Computed values

crystal & space group & system & functional & volume [Å^3/atom] & experiment \\
\hline
copper cadmium mercury chloride Cu$_{4}$CdHgCl$_{8}$ & Amm2 & - & HSE & 24.8 & - \\
rubidium lutetium sulfide RbLuS$_{2}$ & P6$_{3}$/mmc & - & r²SCAN & 26.2 & RbLuS2 (R-3m): volume 26.25 Å³/atom (293 K, diffraction) \\
HfZrTi2O8 & Cm & - & GGA-PBEsol & 12.7 & - \\
Ag$_{3}$AsS$_{4}$ & Pmn2$_{1}$ & (100) biaxial strain, ε = +2% & HSE & 23.4 & unstrained Ag3AsS4 (Pmn21): volume 22.33 Å³/atom (diffraction) \\
C$_{13}$H$_{17}$Br$_{2}$N$_{5}$O$_{2}$Pt & P$\bar{1}$ & - & rVV10 & 11.0 & - \\
tin sulfide Sn$_{5}$S$_{7}$ & P$\bar{3}$m1 & (0001) biaxial strain, ε = +1.6% & rev-vdW-DF2 & 23.6 & - \\
scandium indium silver selenide Sc$_{2}$InAgSe$_{4}$ & P2/m & - & DFT-LDA & 21.7 & - \\
Ni2CuSn & P4/mmm & - & GGA-PBEsol & 12.8 & Ni2CuSn (Fm-3m): volume 13.05 Å³/atom (diffraction) \\